Calculated properties

| Compound | Symmetry | Case | Theory | Remark | Result | experiment |
|---|---|---|---|---|---|---|
| BaO6SrTi2 | P4/mmm, no. 123 | +3% uniaxial deformation along [001] | GGA-PBEsol | doubtful | direction-averaged hole mass mh (harmonic mean) 1.134 m_e | - |
| PbS4Sc2 | Pnma, no. 62 | +1.2% biaxial strain parallel to (001) | GGA-PBEsol | - | longest S bond length in the first coordination shell 2.642 Å; lattice strain Δd/d0 of the (001) planes -1.008 % | - |
| Co4NiSi10 | Immm, no. 71 | - | r²SCAN | - | heat of formation -0.43 eV/atom | - |
| Ti2PbCN2 | P3m1 | - | GGA-PBE | - | computed E_gap 0.00 eV | - |
| cubic perovskite O3SrTi | - | +3% biaxial (001) strain at constant perpendicular cell length | GGA-PBEsol | - | lowest zone-center optical phonon frequency (negative if imaginary) -230.3 1/cm; mean electronic dielectric constant ε∞ 6.499 | unstrained O3SrTi (Pm-3m): electronic permittivity 5.8 (powder, infrared reflectivity fit) |
| CoNi2Si8W | P2/m, no. 10 | - | GGA-PBEsol | doubtful: it includes the strain energy of another functional's geometry | heat of formation -0.26 eV/atom | - |
| ordered CoGe0.5Si0.5 | P4/mmm, no. 123 | pressure: 8 GPa | GGA-PBE | - | total magnetic moment per atom 0.21 μ_B/atom | - |
| w-BN | P63mc, no. 186 | - | GGA-PBEsol | - | average volume per atom 5.9 Å³ per atom | BN (F-43m): volume 5.91 Å³/atom (diffraction) |
| B2 AuTi | Pm-3m, no. 221 | - | GGA-PBE | - | density of electronic states g(E) within roughly 0.2 eV on either side of the Fermi level 1.815 states/eV per atom; ⟨vF⟩ 2.540 10⁵ m/s | - |
| defect pyrochlore AgO3Ta | - | - | DFT-LDA | - | average volume per atom 13.6 Å³ per atom | AgO3Ta (R3c): volume 12.10 Å³/atom (diffraction) |
| Cd2Sn2Ti2Zr | Fmmm, no. 69 | - | GGA-PBEsol | - | density of electronic states g(E) within roughly 0.2 eV on either side of the Fermi level 0.796 states/eV per atom | - |
| ordered Ta0.75Nb0.25C | C2/m, no. 12 | - | r²SCAN | - | minimum first-shell distance around Ta 2.225 Å; longest Ta bond length in the first coordination shell 2.234 Å | - |
| BiO4Ta | Cmmm, no. 65 | - | GGA-PBEsol | - | average volume per atom 14.1 Å³ per atom | BiO4Ta (Pnna): volume 13.72 Å³/atom (diffraction) |
| chalcopyrite CdP2Sn | I-42d, no. 122 | - | HSE06@PBE | - | computed E_gap 1.05 eV | band gap 1.17 eV (chalcopyrite, 298 K, direct) |
| rock salt CHf | - | - | r²SCAN | - | ν (Hill average) 0.190; polycrystalline longitudinal elastic wave velocity vl 6.375 km s⁻¹; aggregate shear-wave velocity VS 3.942 km s⁻¹; Debye temperature (elastic) 558.7 K | Poisson's ratio 0.166 (polycrystal, 95% dense, 298 K), Debye temperature 461 K (NaCl type, 298 K, diffraction, X-ray Debye-Waller factors) |
| YLuAl2O6 | P-3m1 | - | MACE-MPA-0+D3(BJ) (machine-learned potential) | - | c44 142.9 GPa; ν (Hill average) 0.292; polycrystalline longitudinal elastic wave velocity vl 7.000 km s⁻¹; aggregate shear-wave velocity VS 3.796 km s⁻¹; Debye temperature (elastic) 558.5 K | - |
| AuAgTe4 | P2/c | -0.75% uniaxial strain along [010] | PET-OMAD-S+D3(BJ) (machine-learned potential) | doubtful: it relaxed to a cell whose proportions differ from the given one's by over 8% | strain energy 0.239 meV per atom; longitudinal stress in uniaxial tension (+) or compression (−) -0.367 GPa | - |
| Ga2Pd2ScTa | Pmc21, no. 26 | - | GGA-PBEsol | - | heat of formation -0.60 eV/atom | - |
| MnNiZn2Te4 | Pmm2 | +1% biaxial strain in the (001) plane | GGA-PBEsol | doubtful | largest local spin magnetic moment μ_spin 3.926 Bohr magnetons | - |
| ordered AlAs0.75Sb0.25 | R3m, no. 160 | +2% biaxial strain parallel to (0001) | PET-OMAD-S (machine-learned potential) | without LO-TO splitting | maximum zone-center phonon frequency (no LO-TO splitting) 355 1/cm | - |
| Ag2Li | P-62m, no. 189 | - | MACE-MPA-0 (machine-learned potential) | - | average volume per atom 16.9 Å³ per atom | - |
| kesterite-type Cu2Se4SiZn | - | - | MACE-MPA-0 (machine-learned potential) | - | average volume per atom 21.9 Å³ per atom | - |
| anatase-type SnO2 | I41/amd | - | GGA-PBEsol | - | computed E_gap 1.49 eV | SnO2 (tetragonal): band gap 3.6 eV (bulk value) |
| Ba2HfO6Zr | P4/mmm, no. 123 | -0.8% biaxial strain parallel to (110) | HSE06@PBE | - | computed E_gap 5.16 eV | - |